Calculated properties

Task: estimate the the study of a defect (r²SCAN+rVV10, against HSE06's band edges) result for P on S's site in Ba2GeS4 (space group P21/m).
Answer: defect formation energy at mid-gap under the most favorable growth conditions 1.27 eV

Task: estimate the VASP (PBEsol) result for WS2:Nb ([Nb] = 10^20.7 cm⁻³, growth temperature 900 °C, anion share 0.8) (remark: in holes, at the solubility limit).
Answer: log10 doping limit (cm⁻³) 20.81

Q: What does r²SCAN+rVV10 give for Cs2KRhF6 (space group Fm-3m, No. 225)?
A: The magnetic moment is 0.00 Bohr magnetons per atom.

Q: What does r2SCAN give for Ca2(PO4)I (space group P21/c, No. 14)?
A: The magnetic moment is 0.00 Bohr magnetons per atom.

Task: estimate the r²SCAN+rVV10 result for Ba2Pt2ZnI2 (space group I4/mmm, No. 139).
Answer: E_form -1.17 eV atom⁻¹

Experimentally, SrO2 (I4/mmm) has a volume of 13.76 Å³/atom (diffraction) and a formation enthalpy of -633.4 kJ/mol (298 K).
Task: estimate the PBE result for strontium peroxide (SrO2) (space group I4/mmm, No. 139) (compare: structure).
Answer: PBE-optimized volume 14.43 A^3/atom and ΔEf (PBE) -1.873 eV atom⁻¹

Q: What does r²SCAN+rVV10 give for ordered ThNI0.5Br0.5 (space group P4mm, No. 99)?
A: The E_form is -2.16 eV atom⁻¹.

Q: What does r2SCAN give for PrCoSn3 (space group I4mm, No. 107)?
A: The ρ is 7.85 g/cc, the energy above the lowest-energy combination of other phases is 55 meV atom⁻¹ and the DOS at EF is 0.36 per eV per atom.